Calculated properties

In6AsSb5 in Cm by PET-MAD-S 1.6 (machine-learned potential) (remark: without LO-TO splitting) → top optical phonon 199 cm⁻¹
bcc tantalum metal by EAM (force field) → energy relative to the P42/mnm structure -76.28 meV/atom
Ge2Si5C5 in No. 8 by DFT-PBE (remark: doubtful) → density of states within about 0.4 eV of the Fermi level 0.124 states/eV per atom
Pt2SiGe in No. 26, (001) biaxial strain, ε = +0.5% by DFT-PBE → lattice constant a 3.708 Å, lattice constant b 6.133 Å, lattice constant c 5.712 Å, density 12.55 g/cm³, mean distance to the nearest neighbour 2.450 Å, shortest distance from Pt to its first shell of neighbours 2.402 Å
MgZn4S5 in No. 160, at 16 GPa by BLYP → hole mass (harmonic mean over directions) 0.467 m_e
VO2 in I41/amd by DFT-PBEsol → volume 10.6 Å³ per atom [observed: VO2 (P21/c): volume = 9.84 Å³/atom (diffraction)]
Ga4HfO8 in C2/m by MACE-MPA-0 (machine-learned potential) → shear modulus (Hill average) 62.41 GPa, Young's modulus (Hill average) 163.0 GPa, Poisson's ratio (Hill average) 0.306, longitudinal speed of sound in a polycrystal 6.025 km/s, transverse speed of sound in a polycrystal 3.187 km/s, elastic Debye temperature 461.1 K
Sc2Ni2N3Br3 in P-6m2 by DFT (LDA) → density of states within about 0.2 eV of the Fermi level 0.752 states/eV per atom, spin polarisation near the Fermi level 8.34 %, largest spin moment on one atom 0.475 μB